Task: estimate the r2SCAN result for Ta₄Pd₃Au (space group #6) ((100)-plane biaxial strain: +1%, cell clamped out of plane).
Answer: electronic density of states near the Fermi level (within about 0.2 eV) 0.627 states/eV per atom

Task: estimate the r²SCAN+D3(BJ) result for GaAl₂As₃ (space group #156) ((0001) biaxial strain, ε = +3.6%).
Answer: calculated lowest direct bandgap 0.945 eV

Q: What does AM05 give for CsHgTlCl6 (space group P312) (+3% uniaxial strain along [11-20]) (remark: doubtful)?
A: The hole effective mass (harmonic mean over directions) is 7.408 mₑ.

Q: What does r2SCAN give for NbIrGa5 (space group P4/mmm)?
A: The formation energy per atom is -0.30 eV/atom.

Q: What does HSE06 give for MgGeN₂ (space group #166) (uniaxially strained by +1% along [11̄00])?
A: The calculated lowest direct bandgap is 4.300 eV, the strain energy is 1.221 meV/atom and the applied uniaxial stress (σ > 0 for tension) is 4.134 GPa.
In the lab, MgGeN2 (Pna21) shows a band gap of 4.28 eV (film, optical transmittance).

Q: What does PBEsol give for CsMg2Be2As3 (space group Pmmm)?
A: The hole effective mass (harmonic mean over directions) is 0.375 mₑ.

Q: What does LAK give for Sc₃CoAg₂ (space group #123) ((001) biaxial strain, ε = +1.5%)?
A: The magnetic moment per atom is 0.08 μB/atom.

Q: What does AM05 give for CsGeBiCl₆ (space group #149) (in the unit cell of CsGeBiBr₆)?
A: The calculated lowest direct bandgap is 2.961 eV.